Simulation summary

Within GGA-PBEsol, fcc Ir (Fm-3m) is found to have a volume per atom of 14.1 Å3/atom. Experimentally, it has a volume of 14.15 Å³/atom (diffraction). rock salt ScN was studied in r²SCAN, where its volume per atom equals 11.5 Å3/atom. When it is measured, the volume is 11.46 Å³/atom (diffraction).